Calculations on the tin germanide SnGe in No. 166 (under uniaxial strain of +2.25% in the [11-20] direction) with PBE yield a lattice parameter a of 4.393 Å, a unit cell dimension c of 21.42 Å, a ρ_calc of 5.249 g/cm³, an average distance from each atom to its closest neighbor of 2.597 Å, a minimum first-shell distance around Ge of 2.503 Å and a longest Ge–X distance (X = first-shell neighbor) of 2.708 Å.
Calculations on In3PAsSb in No. 8 (biaxial ε_∥ = +1.5%, (001) plane) with PBE yield a lattice parameter a of 14.90 Å, a lattice parameter b of 4.490 Å, a unit cell dimension c of 6.183 Å, a ρ_calc of 5.084 g/cm³, an average distance from each atom to its closest neighbor of 2.663 Å and a minimum first-shell distance around As of 2.686 Å.
With PBE, we obtain for intermetallic TaWMo2 in No. 10 (biaxial ε_∥ = +1%, (001) plane) a lattice parameter a of 2.814 Å, a lattice parameter b of 4.550 Å, a unit cell dimension c of 5.272 Å, a ρ_calc of 13.91 g/cm³, an average distance from each atom to its closest neighbor of 2.755 Å and a minimum first-shell distance around W of 2.758 Å.
Calculations on SnNbS2Se2 in No. 156 (biaxial ε_∥ = +1.6%, (0001) plane) with rev-vdW-DF2 yield a lattice parameter a of 3.655 Å, a unit cell dimension c of 12.06 Å, a ρ_calc of 5.162 g/cm³, an average distance from each atom to its closest neighbor of 2.597 Å, a minimum first-shell distance around S of 2.527 Å and a longest S–X distance (X = first-shell neighbor) of 2.594 Å.
Calculations on the lead tin titanium oxide Pb2SnTiO6 in No. 123 with PBEsol yield a lattice parameter a of 4.008 Å, a unit cell dimension c of 7.961 Å, a ρ_calc of 8.788 g/cm³, an average distance from each atom to its closest neighbor of 2.130 Å and a minimum pair distance r_min around Pb sites of 2.768 Å.
Calculations on intermetallic FeCoNi in No. 44 (biaxial ε_∥ = +3%, (001) plane) with PBE yield a lattice parameter a of 2.548 Å, a lattice parameter b of 3.684 Å, a unit cell dimension c of 7.436 Å, a ρ_calc of 8.254 g/cm³, an average distance from each atom to its closest neighbor of 2.469 Å and a minimum first-shell distance around Fe of 2.468 Å.
Calculations on Y2SiWO8 in No. 82 (under uniaxial strain of +0.5% in the [001] direction) with PBEsol yield a lattice parameter a of 5.023 Å, a unit cell dimension c of 10.94 Å, a ρ_calc of 6.229 g/cm³, an average distance from each atom to its closest neighbor of 1.830 Å, a minimum first-shell distance around Y of 2.267 Å and a longest Y–X distance (X = first-shell neighbor) of 2.427 Å.
Calculations on the manganese cobalt antimonide MnCoSb6 in No. 12 with PBEsol yield a lattice parameter a of 12.80 Å, a lattice parameter b of 9.089 Å, a unit cell dimension c of 9.089 Å, a ρ_calc of 7.455 g/cm³, an average distance from each atom to its closest neighbor of 2.520 Å and a β angle of the conventional unit cell of 134.6 deg.
Calculations on GeSiC2 in P3m1 (+1% biaxial strain in the (0001) plane) with PBEsol yield a lattice parameter a of 3.181 Å, a unit cell dimension c of 10.31 Å, a ρ_calc of 4.586 g/cm³, an average distance from each atom to its closest neighbor of 1.921 Å, a minimum first-shell distance around Ge of 1.957 Å and a longest Ge–X distance (X = first-shell neighbor) of 1.996 Å.
In the lab, unstrained LuNiSb (F-43m) shows a = 6.226 Å (295 K, powder X-ray diffraction). Calculations on half-Heusler LuNiSb in F-43m (+2.4% biaxial strain in the (111) plane) with PBEsol yield a lattice parameter a of 6.251 Å, a ρ_calc of 9.676 g/cm³, an average distance from each atom to its closest neighbor of 2.644 Å, a minimum first-shell distance around Ni of 2.636 Å, a longest Ni–X distance (X = first-shell neighbor) of 2.730 Å and a strain component in the direction normal to (111) of -1.601 %.
Measurements on InF3 (R-3c) find a = 5.419, c = 14.43 Å (VF3 type) and a density of 4.39 g/cm³ (hexagonal, 298 K). Calculations on indium fluoride in No. 167 (initial space group R-3c) with PBEsol yield a lattice parameter a of 5.343 Å, a unit cell dimension c of 14.51 Å, a ρ_calc of 4.773 g/cm³, an average distance from each atom to its closest neighbor of 2.079 Å and a minimum pair distance r_min around In sites of 2.079 Å.
With PBEsol, we obtain for the hafnium zirconium oxide HfZr3O8 in No. 115 (biaxial ε_∥ = -1.5%, (001) plane) a lattice parameter a of 3.526 Å, a unit cell dimension c of 10.41 Å, a ρ_calc of 7.443 g/cm³, an average distance from each atom to its closest neighbor of 2.057 Å, a minimum first-shell distance around O of 2.053 Å and a longest O–X distance (X = first-shell neighbor) of 2.060 Å.
With PBE, we obtain for GaAl in P-3m1 (+1.2% biaxial strain in the (0001) plane) a lattice parameter a of 2.954 Å, a unit cell dimension c of 14.29 Å, a ρ_calc of 4.459 g/cm³, an average distance from each atom to its closest neighbor of 2.891 Å, a minimum first-shell distance around Al of 2.856 Å and a longest Al–X distance (X = first-shell neighbor) of 2.954 Å.
Calculations on the tantalum titanium carbide Ta2TiC3 in No. 164 (biaxial ε_∥ = -0.75%, (11-20) plane) with PBE yield a lattice parameter a of 3.127 Å, a unit cell dimension c of 7.603 Å, a ρ_calc of 11.43 g/cm³, an average distance from each atom to its closest neighbor of 2.195 Å, a minimum first-shell distance around C of 2.182 Å and a longest C–X distance (X = first-shell neighbor) of 2.234 Å.
With r²SCAN, we obtain for Pt2Ni3Ge2Si3 in P3m1 (at 6 GPa) a lattice parameter a of 3.619 Å, a unit cell dimension c of 12.82 Å, a ρ_calc of 9.086 g/cm³, an average distance from each atom to its closest neighbor of 2.366 Å, a minimum first-shell distance around Si of 2.317 Å and a longest Si–X distance (X = first-shell neighbor) of 2.597 Å.
Calculations on the gallium aluminum arsenide GaAl4As5 in No. 160 (biaxial ε_∥ = -1%, (11-20) plane) with PBEsol yield a lattice parameter a of 3.992 Å, a unit cell dimension c of 48.67 Å, a ρ_calc of 4.063 g/cm³, an average distance from each atom to its closest neighbor of 2.442 Å, a minimum first-shell distance around As of 2.438 Å and a longest As–X distance (X = first-shell neighbor) of 2.454 Å.